{"compound": "C11H7ClFN3O", "space_group": "P-1", "method": "r2SCAN+rVV10", "volume per atom [Å3/atom]": 10, "lab value": "volume 10.89 Å³/atom (180 K, diffraction)"}
{"compound": "monoclinic Ga2Y4Si5", "space_group": "P2/m", "method": "DFT (r2SCAN)", "N_4d(EF) of Y in states/(eV·Y atom)": 0.38, "N_4s(EF) of Ga in states/(eV·Ga atom)": 0.007, "N_4p(EF) of Ga in states/(eV·Ga atom)": 0.11, "N_3p(EF) of Si in states/(eV·Si atom)": 0.14}
{"compound": "monoclinic CuKRbBr4", "space_group": "P2_1/m", "method": "r2SCAN+rVV10", "magnetic moment [μ_B/atom]": 0.0}
{"compound": "rhombohedral IrScBa3O6", "space_group": "R-3c", "method": "DFT (r2SCAN)", "C11 [GPa]": 189, "C12 [GPa]": 86.0, "C13 [GPa]": 63.4, "C33 [GPa]": 244, "C44 [GPa]": 48.9, "C14 [GPa]": 6.4}